First-principles data

Task: estimate the PET-OMat-S (machine-learned potential) result for Rh5Ni4 in C2/m.
Answer: modulus of rigidity (Hill average) 100.1 GPa, aggregate Young's modulus Y (VRH) 259.5 GPa, polycrystalline Poisson's ratio ν (Hill average) 0.296, longitudinal sound speed in the polycrystalline material 5.639 km/s, transverse elastic wave velocity in the polycrystal 3.033 km/s and Debye temperature from elastic constants 432.0 K

Task: estimate the LC-ωPBE result for Gd2O3 in P63/mmc.
Answer: modulus of rigidity (Hill average) 57.66 GPa, aggregate Young's modulus Y (VRH) 152.0 GPa, single-crystal elastic constant C11 238.1 GPa, single-crystal elastic constant C12 140.7 GPa, single-crystal elastic constant C13 82.32 GPa and single-crystal elastic constant C33 191.8 GPa
In experiments on Gd2O3 (monoclinic, C2/m), the shear modulus is 58 GPa (polycrystal, 293 K, zero porosity, read from graph). In experiments on Gd2O3 (phase not stated), the Young's modulus is 124 GPa (ceramic, containing about 2% Tb, sintered at 1500 C).

Task: estimate the MACE-MPA-0 (machine-learned potential) result for PuBi in Fm-3m.
Answer: modulus of rigidity (Hill average) 20.09 GPa, aggregate Young's modulus Y (VRH) 52.30 GPa, single-crystal elastic constant C11 105.7 GPa, single-crystal elastic constant C12 13.00 GPa, single-crystal elastic constant C44 10.58 GPa and polycrystalline Poisson's ratio ν (Hill average) 0.301

Q: What does PET-OMat-S (machine-learned potential) give for Zr3Rh4Ni in P4/mmm?
A: The modulus of rigidity (Hill average) is 32.03 GPa, the aggregate Young's modulus Y (VRH) is 90.11 GPa, the single-crystal elastic constant C11 is 211.9 GPa, the single-crystal elastic constant C12 is 104.1 GPa, the single-crystal elastic constant C13 is 164.2 GPa and the single-crystal elastic constant C33 is 192.2 GPa.

Task: estimate the DFT (PBEsol) result for RhAl in P213 (using the PdAl cell parameters).
Answer: modulus of rigidity (Hill average) 76.77 GPa, aggregate Young's modulus Y (VRH) 198.1 GPa, single-crystal elastic constant C11 254.4 GPa, single-crystal elastic constant C12 109.0 GPa, single-crystal elastic constant C44 79.63 GPa and polycrystalline Poisson's ratio ν (Hill average) 0.290

Q: What does PET-OMat-S (machine-learned potential) give for LiH in Fm-3m?
A: The modulus of rigidity (Hill average) is 40.10 GPa, the aggregate Young's modulus Y (VRH) is 89.08 GPa, the single-crystal elastic constant C11 is 82.81 GPa, the single-crystal elastic constant C12 is 15.79 GPa, the single-crystal elastic constant C44 is 45.21 GPa and the polycrystalline Poisson's ratio ν (Hill average) is 0.111.
In experiments on LiH (Fm-3m), the shear modulus is 36.5 GPa (polycrystal, 298 K, 7Li isotope, Voigt average of single-crystal constants, ultrasound), the Young's modulus is 77.6 GPa (powder, ultrasonic pulse-echo), the C11 is 65.31 GPa (single crystal, 298 K, natural Li isotopes, adiabatic), the C12 is 15 GPa (single crystal, 298 K, natural Li isotopes, adiabatic), the C44 is 46.37 GPa (single crystal, 298 K, 7Li isotope, adiabatic) and the Poisson's ratio is 0.106 (isotropic average of measured elastic constants).

Task: estimate the r2SCAN meta-GGA result for Ba2SrRuO6 in Fm-3m (remark: doubtful: two programs disagree under PBEsol).
Answer: modulus of rigidity (Hill average) 33.49 GPa, aggregate Young's modulus Y (VRH) 91.53 GPa, polycrystalline Poisson's ratio ν (Hill average) 0.366, longitudinal sound speed in the polycrystalline material 5.174 km/s, transverse elastic wave velocity in the polycrystal 2.377 km/s and Debye temperature from elastic constants 318.7 K

Q: What does PET-OMat-S (machine-learned potential) give for SrCdGe2As4 in P1?
A: The modulus of rigidity (Hill average) is 15.36 GPa, the aggregate Young's modulus Y (VRH) is 40.67 GPa, the polycrystalline Poisson's ratio ν (Hill average) is 0.324, the longitudinal sound speed in the polycrystalline material is 3.422 km/s, the transverse elastic wave velocity in the polycrystal is 1.747 km/s and the Debye temperature from elastic constants is 195.2 K.

Task: estimate the MACE-MPA-0 (machine-learned potential) result for Ag2B in P63/mmc.
Answer: modulus of rigidity (Hill average) 24.29 GPa, aggregate Young's modulus Y (VRH) 65.70 GPa, single-crystal elastic constant C11 92.01 GPa, single-crystal elastic constant C12 53.96 GPa, single-crystal elastic constant C13 63.11 GPa and single-crystal elastic constant C33 143.1 GPa

Q: What does SevenNet-l3i5 (machine-learned potential) give for Fe8Co4SnGe3 in P-43m?
A: The modulus of rigidity (Hill average) is 29.45 GPa, the aggregate Young's modulus Y (VRH) is 82.12 GPa, the single-crystal elastic constant C11 is 133.1 GPa, the single-crystal elastic constant C12 is 127.8 GPa, the single-crystal elastic constant C44 is 85.84 GPa and the polycrystalline Poisson's ratio ν (Hill average) is 0.394.

Task: estimate the MACE-MPA-0 (machine-learned potential) result for RuRhFe2P4 in Pm.
Answer: modulus of rigidity (Hill average) 96.08 GPa, aggregate Young's modulus Y (VRH) 246.5 GPa, polycrystalline Poisson's ratio ν (Hill average) 0.283, longitudinal sound speed in the polycrystalline material 6.597 km/s, transverse elastic wave velocity in the polycrystal 3.630 km/s and Debye temperature from elastic constants 518.9 K

Task: estimate the GFN1-xTB (tight binding) result for WCu7 in Fm-3m.
Answer: modulus of rigidity (Hill average) 23.47 GPa, aggregate Young's modulus Y (VRH) 64.61 GPa, single-crystal elastic constant C11 104.6 GPa, single-crystal elastic constant C12 78.27 GPa, single-crystal elastic constant C44 34.56 GPa and polycrystalline Poisson's ratio ν (Hill average) 0.376